DFT results

C6H4ClNO in P2_1, -2% biaxial strain in the (100) plane by HSE06+D3(BJ) -> theoretical direct gap Eg,dir 2.049 eV
Sr3V2O8 in R-3m, +1.5% biaxial strain in the (0001) plane by hybrid DFT (HSE06) -> theoretical direct gap Eg,dir 5.531 eV, ΔE vs. the undeformed cell 2.251 meV atom⁻¹, ⟨σ∥⟩ (tension positive) 1.873 GPa; vs experiment: unstrained Sr3V2O8 (R-3m): optical gap = 3.75 eV (powder, diffuse reflectance edge)
ScZrTaO6 in P4_2nm, +2.25% shear strain between [001] and [110] by DD-RSH-CAM -> theoretical direct gap Eg,dir 5.982 eV
Sb2TeO6 in Cmce by revM11 -> theoretical direct gap Eg,dir 7.247 eV, median energy of optical transitions 13.11 eV
SbNS2F6 in C2/m, at 4 GPa by mTASK -> theoretical direct gap Eg,dir 3.215 eV
Sr3GeO in Pnma, +1.2% uniaxial strain along [010] by DFT (PBEsol) -> theoretical direct gap Eg,dir 0.255 eV
Sn2HfSiO6 in R3 by HSE12 -> theoretical direct gap Eg,dir 4.446 eV
AsI2 in P-1 by M06-SX -> theoretical direct gap Eg,dir 2.431 eV
cotunnite HfO2 by WC -> theoretical direct gap Eg,dir 3.344 eV; vs experiment: HfO2 (phase not stated): smallest direct gap = 5.9 eV
6H-ZnS in P6_3mc by vdW-DF -> theoretical direct gap Eg,dir 2.028 eV; vs experiment: band gap = 3.84 eV (6H)
Bi3CuSiSe7 in P6_3 by PBE0 -> theoretical direct gap Eg,dir 2.675 eV
Ag2Mo2O7 in P-1 by hybrid DFT (HSE06) -> theoretical direct gap Eg,dir 3.505 eV; vs experiment: smallest direct gap = 2.71 eV (diffuse reflectance)
MgBi2O4 in C2/m, at 6 GPa by hybrid DFT (HSE06) -> theoretical direct gap Eg,dir 3.330 eV, hole effective mass mh* harmonically averaged over directions 0.832 m_e
Ga2Te2ClBr in Cm, on the lattice of Al2Te2ClBr by revM06 -> theoretical direct gap Eg,dir 3.605 eV
Cu2HgSnSTe3 in Cm, +2% uniaxial strain along [010] by hybrid DFT (HSE06) (remark: doubtful) -> theoretical direct gap Eg,dir 0.387 eV
C8H8O2S2 in P-1 by HSE06+D3 -> theoretical direct gap Eg,dir 2.160 eV
GeSiCSn in I2_12_12_1, +2% uniaxial strain along [010], other dimensions held by mBJ -> theoretical direct gap Eg,dir 1.300 eV
Cd2Hg2ZnSe3S2 in Cm, -1% biaxial strain in the (100) plane by evGW0@r2SCAN -> theoretical direct gap Eg,dir 0.858 eV
CsNa2VSe4 in I-42m by hybrid DFT (HSE06) -> theoretical direct gap Eg,dir 2.031 eV, hole effective mass mh* harmonically averaged over directions 1.141 m_e
Ba2SrSn2O7 in I4/mmm by DFT (PBEsol) -> theoretical direct gap Eg,dir 2.548 eV
CdBe4S3Te2 in Imm2, +3.38% shear strain between [001] and [100] by hybrid DFT (HSE06) -> theoretical direct gap Eg,dir 2.100 eV, ΔE vs. the undeformed cell 3.431 meV atom⁻¹, shearing stress 1.681 GPa
Ag3AlGa2S6 in P31c, +2.4% uniaxial strain along [11-20], other dimensions held by PBEsol+D3 -> theoretical direct gap Eg,dir 1.203 eV
LaAgOSe in P4/nmm by hybrid DFT (HSE06) -> theoretical direct gap Eg,dir 2.311 eV
C22H14N2 in P2_1/c, at 2 GPa by DFT (LDA) -> theoretical direct gap Eg,dir 2.066 eV